Computed values

1. tetragonal Ba4Cu2MgScO5TeSeF in P4/nmm: HSE06+D3 net moment 0.00 μB/atom
2. rhombohedral KBa6SrBi3Te3(3-1-21) surface in R3: r2SCAN+rVV10 surface energy 0.56 J/m2
3. orthorhombic CuF2 in Pnnm: r2SCAN+rVV10 density 4.80 g/cm³, energy above competing phases 28 meV/atom, cohesive energy 3.79 eV/atom; vs lab value: CuF2 (P21/c): density 4.85 g/cm³, cohesive energy 3.55 eV per atom (heats of formation)
4. orthorhombic ZnSnN2 in Pna21: r²SCAN energy of formation -0.08 eV/atom
5. Sr2InAlO5 in Ima2, (010) surface: r²SCAN surface energy 1.35 J/m2
6. hexagonal ZrOsB in P-62m: r²SCAN energy of formation -0.69 eV/atom
7. cubic ordered Cd0.5Zn0.5In2Se2S2(110) surface in F-43m: r2SCAN+rVV10 (remark: may be polar) surface energy 0.65 J/m2
8. cubic KTaO3: r²SCAN energy of formation -2.94 eV/atom; vs lab value: formation enthalpy -1408 kJ/mol (perovskite, powder, calorimetry)
9. tetragonal RhPt2Cu(102) surface in P4/mmm: r²SCAN adsorption energy of H by r2SCAN -0.56 eV, adsorption energy of OOH by r2SCAN 3.51 eV, adsorption energy of H less that of OOH by r2SCAN -4.06 eV
10. tetragonal PdPb2 in I4/mcm: r²SCAN net moment 0.00 μB/atom
11. Gd2YAl3Si2O10N2 in I41/a: HSE theoretical band gap 4.58 eV
12. tetragonal Sr4NiFeGe2O12 in P4/mmm: r²SCAN volume 11.0 Å³/atom
13. rhombohedral Ba23SrBi15O60(NO4) in R3m: HSE theoretical band gap 2.10 eV
14. hexagonal LiGeSi2As3 in P63/m: HSE theoretical least direct gap 1.99 eV
15. triclinic InP4O11 in P-1: r2SCAN+rVV10 energy of formation -2.15 eV/atom
16. trigonal Y4(P2Se6)3 in P321: HSE theoretical band gap 2.31 eV
17. MgZn3O4 in Cm: HSE theoretical least direct gap 3.06 eV, density 4.96 g/cm³, energy above competing phases 19 meV/atom; vs lab value: MgZn3O4 (alloy, P63mc): band gap 3.83 eV (film, optical absorption)
18. trigonal Ca2Mg4P3Cl3(0001) surface in P-3: r²SCAN surface energy 0.02 J/m2
19. tetragonal LiGa4As3Se2 in I-4m2: r2SCAN+rVV10 density 4.90 g/cm³, energy above competing phases 10 meV/atom, cohesive energy 3.50 eV/atom
20. Bi2MgTe4 in C2/m: r2SCAN+rVV10 shear modulus 18 GPa, Young's modulus 47 GPa
21. AgCuCdGeS4 in I-4: HSE06+D3 energy of formation -0.47 eV/atom
22. Ca2ThMoO4(AsO4)(PO4) in I41md: HSE theoretical least direct gap 5.62 eV
23. triclinic BaMg16Zn15Te32 in P1: HSEsol volume 31.1 Å³/atom
24. monoclinic ordered Mg1.5Zn0.5SbN3 in P21: r2SCAN+rVV10 theoretical least direct gap 1.54 eV